[GGA-PBEsol] SiGe (C2/m), N substituting for Ge, under -1% of biaxial strain in the (11-20) plane ({110} on the underlying cubic axes), 5.56% N: lattice constant a = 6.721 Å, lattice constant b = 3.868 Å, lattice constant c = 6.713 Å, change in volume per atom = -1.839 %
[LDA] ScCu2InO4 (C2/m): lattice constant a = 11.48 Å, lattice constant b = 3.223 Å, lattice constant c = 5.609 Å, density = 5.691 g/cm³, mean distance to the nearest neighbour = 1.881 Å, β of the conventional cell = 99.48 °
[r²SCAN] Al2GaSe2S, free-standing 2D crystal: ionization potential = 6.19 eV
[LDA] Pb3SeTe2 (P-3m1), neutral Pb-on-Te antisite, 24-atom cell: net spin moment of the cell = 0.000 μB, largest spin moment on one atom = 0.000 μB
[PET-OMAD-S (machine-learned potential)] SiC (carborundum) (P63mc), neutral interstitial copper, +3.6% biaxial (0001) strain, 32-atom supercell, Si-rich conditions: defect formation energy = 3.82 eV
[AM05] BaMg2 (P63/mmc), (10-10) slab, 16.8 Å thick (remark: doubtful: it includes the strain energy of another functional's geometry): surface energy = 0.67 J/m²
[GGA-PBE] Y2Sc3Al3N8 (Pmm2): mean electron mass = 0.34 electron masses
[vdW-DF-C09] InGaNSb (P3m1), (11-20) slab, 3.9 Å thick: calculated band gap = 1.41 eV
[GGA-PBE] TaNb2C3 (Immm), Pb substituting for Ta, under +2% of biaxial strain in the (001) plane ({110} on the underlying cubic axes), 1 in 5: density of states within about 0.4 eV of the Fermi level = 0.306 states/eV per atom
[GGA-PBEsol] NiAs-type SnCu: volume = 18.3 Å³ per atom [measured: volume = 19.33 Å³/atom (diffraction)]
[rev-vdW-DF2] CoPAs2Cl2 (C2), sheet, 2 layers: net moment = 0.17 μB per atom
[HSEsol] Mo4S7Se (P3m1): calculated widest gap near the Fermi level = 1.087 eV, calculated gap between filled and empty levels = 1.087 eV
[LDA] orthorhombic tungsten(IV) telluride, free-standing 2D crystal, 2-layer stack (remark: doubtful: the result may have an error that comes from the set-up or the analysis): work function = 4.67 eV [measured: WTe2 (Pmn21): work function = 4.9 eV ((001) face, laser ARPES)]
[GGA-PBE] Hf5Al2C3 (R-3m), boron on the carbon site (site 1 of 2), x_B = 16.7%: density of states within about 0.4 eV of the Fermi level = 0.363 states/eV per atom
[GGA-PBEsol] RuCo2 (C2/m), (001) slab, 11.4 Å thick: density of states within about 0.2 eV of the Fermi level = 1.302 states/eV per atom, spin polarisation near the Fermi level = -11.70 %, largest spin moment on one atom = 1.699 μB
[GGA-PBEsol] GeSi2C2Sn (Cm), (010) slab, 6.9 Å thick: electron affinity = 4.58 eV
[EAM (force field)] CuPt3Al12 (Im-3m): shear modulus (Hill average) = 47.85 GPa, Young's modulus (Hill average) = 128.9 GPa, highest zone-centre vibration of the computed cell = 308.4 cm⁻¹, energy of mixing from CuAl3 and PtAl3 in the Pm-3m structure = 0.210 meV/atom, Poisson's ratio (Hill average) = 0.346, longitudinal speed of sound in a polycrystal = 5.557 km/s
[r²SCAN] LiCa4B3N6 (Im-3m): lattice constant a = 7.085 Å, density = 2.649 g/cm³, mean distance to the nearest neighbour = 1.741 Å, mean distance from Ca to its 6 nearest neighbours = 2.543 Å [measured: a = 7.115 Å (X-ray diffraction), density = 2.615 g/cm³ (cubic, X-ray density)]
[GGA-PBEsol] InI (indium monoiodide), film, in (010) orientation,, about 12 Å thick, with sodium in place of the outermost indium: calculated smallest direct gap = 1.404 eV
[rev-vdW-DF2] Fe2P-type Pd2Ge, (10-10) slab, 11.5 Å thick: calculated band gap = 0.00 eV
[LDA+U] delafossite PtCoO2 (remark: doubtful): density of states within about 0.2 eV of the Fermi level = 0.138 states/eV per atom
[rSCAN] Mg3In2SiO8 (Cm): mean electron mass = 0.32 electron masses
[GGA-PBE] fluorite-type PtIn2, iridium on the platinum site, 1/8 substitution: density of states within about 0.4 eV of the Fermi level = 0.430 states/eV per atom
[LDA] GaS, sheet: electron affinity = 4.08 eV
[LDA] W3S4Se2 (Cm), neutral W-on-Se antisite (site 2 of 2), 27-atom cell, from the pure elements (remark: doubtful: it includes the strain energy of another functional's geometry): defect formation energy = 6.18 eV
[GGA-PBEsol] Li2ZnSi3 (P3m1), (11-20) slab, 6.1 Å thick (remark: doubtful: it includes the strain energy of another functional's geometry): surface energy = 0.93 J/m²
[vdW-DF-cx] HfZrSnS6 (P3m1), neutral tin self-interstitial, 36 atoms per supercell, pure elements as reference (remark: doubtful: it includes the strain energy of another functional's geometry): defect formation energy = 1.00 eV
[r²SCAN+D3(BJ)] In4TeSeS2 (Cm), sheet, 2 layers: cleavage energy = 0.23 J/m²
[vdW-DF2] TiSn2S6 (P-3m1), vanadium on the titanium site, 1/4 substitution (remark: doubtful): net spin moment of the cell = 1 μB
[GGA-PBE] Fe2PtNi9 (P-3m1): density of states within about 0.4 eV of the Fermi level = 1.066 states/eV per atom, spin polarisation near the Fermi level = -56.87 %, shear modulus (Hill average) = 92.90 GPa, Young's modulus (Hill average) = 241.3 GPa, elastic constant C11 = 349.1 GPa, elastic constant C12 = 136.1 GPa
[GGA-PBEsol] ZnO (F-43m), neutral O vacancy, 32-atom cell: calculated widest gap near the Fermi level = 1.824 eV, calculated gap between filled and empty levels = 1.824 eV [measured: undoped ZnO (zinc blende, F-43m): band gap = 3.27 eV]
[GGA-PBEsol] rock-salt columbium carbide, (001) slab, 8.9 Å thick: surface energy = 1.69 J/m² [measured: NbC (Fm-3m): mean surface energy = 2.35 J/m²]